How well do first-principles methods describe beta-PdCu?

Band gap
- calculated, GW (G0W0 from PBEsol): 0.00 eV
- calculated, DFT (LDA): 0.00 eV
- calculated, r2SCAN+rVV10: 0.00 eV
- calculated, DFT (r2SCAN): 0.00 eV
- calculated, rSCAN: 0.00 eV
- calculated, HISS: 0.00 eV
- calculated, DFT-PBEsol: 0.00 eV
- calculated, SCAN+rVV10: 0.00 eV
- calculated, vdW-DF-cx: 0.00 eV
- calculated, mBEEF: 0.00 eV
- calculated, DFT-PBE: 0.00 eV
- calculated, hybrid DFT (HSE06): 0.00 eV
- calculated, sX-LDA: 0.00 eV
- calculated, MS2: 0.00 eV
- expt.: 0 eV (metallic, no gap)

Resistivity at 300 K
- calculated, DFT-PBEsol: 4.41 μΩ cm
- calculated, DFT (r2SCAN): 3.71 μΩ cm
- expt.: 5.48 μΩ cm (polycrystal, 295 K, resistometry)

Lattice constant a
- calculated, DFT (r2SCAN): 2.983 Å
- calculated, DFT-PBE: 3.015 Å
- calculated, DFT-PBEsol: 2.962 Å
- expt.: 3.004 Å (CsCl type)
- expt.: 2.99 Å (CsCl type)
- expt.: 3.001 Å (skaergaardite, cubic)
- expt.: 2.995 Å (CsCl type (B2))

Volume
- calculated, DFT-PBE: 13.7 Å³/atom
- calculated, WC: 13.05 Å³/atom
- calculated, rev-vdW-DF2: 13.31 Å³/atom
- calculated, sX-LDA: 13.11 Å³/atom
- calculated, MS2: 13.04 Å³/atom
- calculated, DFT (LDA): 12.63 Å³/atom
- calculated, PW91: 13.7 Å³/atom
- calculated, hybrid DFT (HSE06): 13.52 Å³/atom
- calculated, vdW-DF-cx: 13.1 Å³/atom
- calculated, DFT-PBEsol: 12.99 Å³/atom
- calculated, SevenNet-l3i5 (machine-learned potential): 13.69 Å³/atom
- calculated, AM05: 12.92 Å³/atom
- calculated, r2SCAN+SOC: 13.23 Å³/atom
- calculated, DFT (r2SCAN): 13.23 Å³/atom
- expt.: 13.34 Å³/atom (diffraction)

Formation energy
- calculated, hybrid DFT (HSE06): -0.215 eV/atom
- calculated, RPA@r2SCAN: -0.159 eV/atom
- calculated, DFT-PBE: -0.117 eV/atom
- calculated, DFT-PBEsol: -0.108 eV/atom
- calculated, LAK: -0.141 eV/atom
- calculated, SevenNet-l3i5 (machine-learned potential): -0.131 eV/atom
- calculated, SCAN: -0.127 eV/atom
- calculated, WC: -0.086 eV/atom
- calculated, SG4: -0.109 eV/atom
- calculated, OFR2: -0.112 eV/atom
- calculated, DFT (r2SCAN): -0.124 eV/atom
- calculated, SevenNet-0 (machine-learned potential): -0.132 eV/atom
- calculated, optB88-vdW: -0.106 eV/atom
- calculated, DFT (LDA): -0.106 eV/atom
- expt.: -25.3 kJ/mol, or -0.131 eV/atom (formation enthalpy)